Calculated properties

HSE12 gives EuCu2Ga2 (P4/nmm, #129) a net moment of 1.44 μB per atom.

r2SCAN predicts that Mg3S2Se (P6_3mc, #186) (at 2 GPa) has a volume of 23.0 Å³ per atom.

HSE06 gives SrRh4P3 (P4/mmm, #123) a calculated band gap of 0.00 eV.

PBEsol predicts that Sb4SSe5 (C2/m, #12) has an energy of formation of -0.20 eV per atom.

HSE06 predicts that Li3SbSSe3 (R3m, #160) has a volume of 31.5 Å³ per atom.

PBEsol+SOC predicts that TaRhCoPt (Pmmm, #47) (+0.5% uniaxial strain along [001]) has a density of states within about 0.2 eV of the Fermi level of 0.541 states/eV per atom, a largest spin moment on one atom of 0.672 μB and a largest orbital moment on one atom, in size of 0.018 μB.

HSE06 gives Fe3PtNi2 (Pmma, #51) a net moment of 1.84 μB per atom.

PBEsol gives Co3In2B2 (Cmmm) a longitudinal speed of sound in a polycrystal of 5.376 km/s, a transverse speed of sound in a polycrystal of 2.657 km/s and an elastic Debye temperature of 394.6 K.

MACE-MPA-0 (machine-learned potential) predicts that double perovskite barium iron molybdate (Fm-3m, #225) (-0.8% biaxial strain in the (110) plane) has an energy relative to the unstrained cell of 1.280 meV/atom and a mean in-plane stress, positive in tension of -1.875 GPa.

OFR2 gives Ti6InSn (Pmm2) a calculated band gap of 0.00 eV.

PBEsol predicts that TaRhGa (Pnma, #62) has a density of states within about 0.4 eV of the Fermi level of 0.595 states/eV per atom, a shear modulus (Hill average) of 58.74 GPa, a Young's modulus (Hill average) of 159.2 GPa, a Poisson's ratio (Hill average) of 0.355, a longitudinal speed of sound in a polycrystal of 4.509 km/s and a transverse speed of sound in a polycrystal of 2.137 km/s.

SevenNet-l3i5 (machine-learned potential) gives Pb4SSeTe2 (P4/mmm, #123) a lowest optical phonon at the zone centre (negative if imaginary) of -87.73 cm⁻¹.

r2SCAN predicts that Mn2InAl (P4/mmm, #123) (remark: doubtful) has a volume of 16.1 Å³ per atom.

r2SCAN gives TiTaRe2Mo2 (Imm2) (at 20 GPa) a density of states within about 0.2 eV of the Fermi level of 0.967 states/eV per atom.

GW (G₀W₀@r²SCAN) gives C4H12CuN2O4 (P2_1/c, #14) a calculated band gap of 5.05 eV.

LDA gives Ta4Cr3C7 (R3, #146) (spins 120° order) a density of states within about 0.4 eV of the Fermi level of 0.449 states/eV per atom and a largest spin moment on one atom of 0.001 μB.

LDA gives Ni5Ag4 (I4/mmm, #139) a density of states within about 0.2 eV of the Fermi level of 1.406 states/eV per atom, a spin polarisation near the Fermi level of -64.12 % and a largest spin moment on one atom of 0.401 μB.

r2SCAN gives Zn3CdSe4 (Cm, #8) a volume of 24.2 Å³ per atom.

rev-vdW-DF2 predicts that Po3AsP (P2/c, #13) (+2.25% biaxial strain in the (100) plane) has an energy relative to the unstrained cell of 5.398 meV/atom and a mean in-plane stress, positive in tension of 1.157 GPa.

LDA predicts that C4N5S3 (P-1, #2) (at 3 GPa) has a volume of 11.0 Å³ per atom. Experiment gives C4N5S3 (P-1) at ambient pressure a volume of 13.91 Å³/atom (293 K, diffraction).

r2SCAN gives D022 VPt3 (-1.2% biaxial strain in the (001) plane) a volume of 14.6 Å³ per atom. In the lab, unstrained VPt3 (I4/mmm) shows a volume of 14.36 Å³/atom (diffraction).

r2SCAN predicts that In2B2Al3As7 (R3m, #160) (-2% biaxial strain in the (0001) plane) has a lattice constant a of 3.857 Å, a lattice constant c of 69.07 Å, a density of 4.795 g/cm³, a mean distance to the nearest neighbour of 2.312 Å, a shortest distance from B to its first shell of neighbours of 2.055 Å and a longest distance from B to its first shell of neighbours of 2.079 Å.

PBEsol predicts that ZrSeS (P-4m2, #115) (+1% uniaxial strain along [100]) has a volume of 24.0 Å³ per atom.

HSE06 predicts that In3BN2P2 (P3m1, #156) (remark: doubtful: it includes the strain energy of another functional's geometry) has an energy of formation of 0.05 eV per atom.